crystal	symmetry	system	functional	calculated energy band gap [eV]	observed
GeO2	C2/m	-	r²SCAN0	5.89	GeO2 (rutile, P42/mnm): band gap 4.68 eV (10 K, optical absorption)
wurtzite BAs	P63mc	+0.5% biaxial strain in the (10-10) plane	HSE	1.74	unstrained BAs (zincblende, F-43m): band gap 1.82 eV
ordered PtSi0.75Ge0.25	Pm	uniaxial [001] strain of -2%	HISS+SOC	0.00	-
HgZn2SSe2	Imm2	-	HISS	1.83	-
LaRhAs	I41md	biaxial ε∥ = -0.75%, (001) plane	HSE	0.00	-
Fe3Cd	Cmmm	-	HSE	0.00	-
ordered Hf0.5Ti0.5Zn	Fm-3m	-	HSE	0.00	-
Ti4GeSi7	P4mm	-	HSE12s+SOC	0.00	-